| Compound | Symmetry | System | experiment | Theory | Remark | Result |
|---|---|---|---|---|---|---|
| nickeline (NiAs) | - | +1% biaxial strain in the (10-10) plane | unstrained NiAs (P63/mmc): volume 14.07 Å³/atom (diffraction) | PET-OMat-S (machine-learned potential) | - | atomic volume 14 Å³/atom |
| elpasolite Cs2LiLaCl6 | - | - | - | PBEsol | - | calculated lowest direct bandgap 4.690 eV |
| CuSbS2 | C2/c, No. 15 | - | CuSbS2 (Pnma): formation enthalpy -127 kJ/mol (at 298 K, by electromotive force measurements) | r2SCAN | doubtful: it includes the strain energy of another functional's geometry | formation energy from the elements -0.3 eV per atom |
| vacancy-ordered double perovskite Cs2TeCl6 | - | - | optical gap 2.51 eV (powder, optical absorption edge) | HSE06@PBE | - | calculated band-gap energy 3.4 eV |
| SnSi3 | R3m | - | - | r²SCAN+rVV10 | doubtful: it includes the strain energy of another functional's geometry | formation energy from the elements 0.1 eV per atom |
| SiGe | P2_1/m, No. 11 | - | Si0.5Ge0.5 (diamond-type random alloy, Fd-3m): highest zone-centre phonon 490 cm⁻¹ (film, 300 K, Raman scattering) | GFN1-xTB (tight binding) | without LO-TO splitting | highest phonon wavenumber at q = 0 (without LO–TO splitting) 429 1/cm |
| AuTe2I | Pmma, No. 51 | -1.6% uniaxial strain along [010] | - | PBE+D3 | doubtful | density of states N(E) averaged over approximately EF ± 0.2 eV 0.178 states/eV per atom |
| Hf3SnO8 | Amm2, No. 38 | -0.75% uniaxial strain along [001] | - | PBE | - | lattice parameter a 3.576 Å; length of lattice vector b 7.240 Å; unit-cell parameter c 10.54 Å; volumetric mass density 9.517 g/cm3; mean distance to the closest neighbouring atom 2.052 Å; shortest bond length from Sn to its first coordination sphere 2.051 Å |
| LuGaYN3 | Imm2, No. 44 | - | - | PBE0@PBE | - | calculated lowest direct bandgap 3.152 eV |
| PbSi3C3Sn | P3m1, No. 156 | on the lattice of GeSi3C3Sn | - | PBEsol | - | density of states N(E) averaged over approximately EF ± 0.2 eV 0.384 states/eV per atom |
| B2NP | P3m1, No. 156 | - | - | GFN1-xTB (tight binding) | - | atomic volume 9 Å³/atom |
| Hf2FeNi3 | P6_3/mmc, No. 194 | - | - | PBE | - | total magnetic moment per atom 0.0 Bohr magnetons per atom |